DFT results

[PBE] fluorite-type NiSi2, (110) surface plane, film thickness 7.6 Å: workfunction = 4.6 eV; vs experimental value: NiSi2 (Fm-3m): work function = 5.03 eV
[PET-OMat-S (machine-learned potential)] In3Al5N4P4 in #8: volume per atom = 17 Å^3/atom
[HSE06@PBE] zinc blende GaP in #216, (110) surface plane, film thickness 11.7 Å: computed band gap = 1.9 eV; vs experimental value: bulk GaP (F-43m): band gap = 2.26 eV (approximate)
[PBEsol] Y3Sc4InN8 in Pmmm: unit-cell parameter a = 3.299 angstrom, unit-cell parameter b = 6.557 angstrom, c = 9.316 angstrom
[PBEsol] titanium molybdenum silicide (TiMoSi4) in #13: minimum atomic pair distance r_min = 2.490 angstrom
[LDA] NiCoGeSi in #4, (001) surface plane, film thickness 9.2 Å: workfunction = 4.6 eV
[LDA] NaSbTe2 in #166, (11-20) surface plane, film thickness 6.5 Å (remark: doubtful: it includes the strain energy of another functional's geometry): γ_surf = 0.6 J m-2
[r2SCAN] SnZnBeGeP4 in #82, (100) surface plane, film thickness 8.1 Å: computed lowest direct bandgap = 1.031 eV
[PBEsol] Pb2TeSe in #123: computed band gap = 0.0 eV; vs experimental value: PbSe0.5Te0.5 (alloy, Fm-3m): band gap = 0.3 eV (300 K, optical gap)
[rev-vdW-DF2] bismuth bromide (BiBr3) in #12: E_f = -1.0 eV per atom; vs experimental value: BiBr3 (P21/c): formation enthalpy = -276.1 kJ/mol (298 K)
[PBE] yttrium bismuth oxide (Y2BiO2) in #139, neutral vacant Y site (VY), 25-atom cell, μi = μi(pure element): E_form = 6.8 eV
[r2SCAN+rVV10] sodium iron arsenide (NaFeAs) in #129: density of electronic states g(E) within roughly 0.4 eV on either side of the Fermi level = 0.522 states/eV per atom